Calculated properties

At the HSE06+D3(BJ) level, C2F6O3 (P-1) (at 3 GPa) (remark: without LO-TO splitting) shows a highest Γ-point phonon frequency of 1340 1/cm.
At the DFT (PBEsol) level, chalcopyrite AgGaS2 (-4.5% biaxial strain in the (001) plane) (remark: without LO-TO splitting) shows a highest Γ-point phonon frequency of 367 1/cm. Experimentally, unstrained AgGaS2 (I-42d) has a highest zone-centre phonon of 368.3 cm⁻¹ (E(TO) mode).
According to HSE06+D3(BJ), NiS2 (P-3m1) (remark: without LO-TO splitting) has a highest Γ-point phonon frequency of 404 1/cm. In the lab, NiS2 (Pa-3) shows a highest zone-centre phonon of 490 cm⁻¹ (Raman).
At the EAM (force field) level, Ti2Pd3 (C2/m) (remark: without LO-TO splitting) shows a highest Γ-point phonon frequency of 267 1/cm.
According to PET-OMAD-S (machine-learned potential), NiAs-type SnCu (P63/mmc) (remark: without LO-TO splitting) has a highest Γ-point phonon frequency of 233 1/cm.
At the DFT (r2SCAN) level, Ge2Sn4SiC (Amm2) (-1.6% uniaxial strain along [100]) (remark: without LO-TO splitting) shows a highest Γ-point phonon frequency of 488 1/cm.
At the MACE-MPA-0 (machine-learned potential) level, TaNiCo (P6_3/mmc) (remark: without LO-TO splitting) shows a highest Γ-point phonon frequency of 244 1/cm.
According to hybrid DFT (HSE06), Cu2HgGeS2Te2 (Fmm2) (remark: without LO-TO splitting) has a highest Γ-point phonon frequency of 339 1/cm.